First-principles data

Crystal	Symmetry	Method	MLIP-relaxed volume (no DFT relaxation) [Å^3/atom]	MLIP formation energy (MLIP-relaxed structure, no DFT relaxation) [eV/atom]	ΔE_MLIP vs. competing phases (MLIP-relaxed, not DFT-relaxed) [meV/atom]	experiment
Cs4Cu5ZnHf2F24	C2/m	a learned potential, on a structure that the potential relaxed and DFT didn't	16.60	-2.835	8	-
cubic Fe3 La1 O6	Ia-3	a learned potential, on a structure that the potential relaxed and DFT didn't	12.60	-2.131	183	-
ZrW2O7	P21	a learned potential, on a structure that the potential relaxed and DFT didn't	11.80	-2.604	46	-
monoclinic In7 Pd10	Cm	a learned potential, on a structure that the potential relaxed and DFT didn't	16.94	-0.599	37	-
V2TcFe2AlB4	Pmmm	a learned potential, on a structure that the potential relaxed and DFT didn't	9.71	-0.374	175	-
tetragonal Be8 Co4 Sc1	I4/mmm	a learned potential, on a structure that the potential relaxed and DFT didn't	9.64	-0.190	105	-
trigonal Al1 Be1 In1 S6 Si1	P31	a learned potential, on a structure that the potential relaxed and DFT didn't	20.19	-0.973	47	-
monoclinic P3N5 (phosphorus(V) nitride)	C2	a learned potential, on a structure that the potential relaxed and DFT didn't	10.07	-0.183	134	P3N5 (Imm2): volume 9.25 Å³/atom (diffraction); P3N5 (phase not stated): formation enthalpy -71.4 kcal/mol, or -0.387 eV/atom (298 K)
NaBaAlWO6	P4/nmm	a learned potential, on a structure that the potential relaxed and DFT didn't	11.45	-2.820	69	-
cubic Al1 K1 Na1 O6 Os1	F-43m	a learned potential, on a structure that the potential relaxed and DFT didn't	10.71	-1.835	114	-
tetragonal Ru4 Si5	P4/m	a learned potential, on a structure that the potential relaxed and DFT didn't	13.20	-0.428	211	-
rhombohedral Co4 Fe4 Ge3 Na2 Sb21	R3	a learned potential, on a structure that the potential relaxed and DFT didn't	21.58	-0.124	54	-
orthorhombic Co1 Hf2 Se6	Pmm2	a learned potential, on a structure that the potential relaxed and DFT didn't	20.60	-1.011	161	-
TiCuP	Pnma	a learned potential, on a structure that the potential relaxed and DFT didn't	13.09	-0.737	73	-
monoclinic S3 Sn1	P21	a learned potential, on a structure that the potential relaxed and DFT didn't	23.85	-0.351	39	-
monoclinic Ga3 La1 O6	C2/m	a learned potential, on a structure that the potential relaxed and DFT didn't	12.66	-2.594	97	-
Mo2CoAs3	Pnma	a learned potential, on a structure that the potential relaxed and DFT didn't	15.22	-0.287	44	-
MgBeB4C4	Cm	a learned potential, on a structure that the potential relaxed and DFT didn't	8.57	-0.174	35	-
monoclinic Au1 Sb1 Te3	C2/m	a learned potential, on a structure that the potential relaxed and DFT didn't	30.50	-0.033	47	-
tetragonal Br1 F4 Li1	P4/nmm	a learned potential, on a structure that the potential relaxed and DFT didn't	15.49	-1.567	54	-
monoclinic F2 Mo1 O4 Ti1	P21/m	a learned potential, on a structure that the potential relaxed and DFT didn't	12.09	-2.659	36	-
tetragonal Al4 La1 Ru1 Si2 Y1	I4mm	a learned potential, on a structure that the potential relaxed and DFT didn't	19.46	-0.649	65	-
tetragonal Ga1 Ti2 V1	I4/mcm	a learned potential, on a structure that the potential relaxed and DFT didn't	15.82	-0.201	112	-
orthorhombic Cu1 Li1 N4 Ni2 Sr4	Cmmm	a learned potential, on a structure that the potential relaxed and DFT didn't	17.30	-0.526	42	-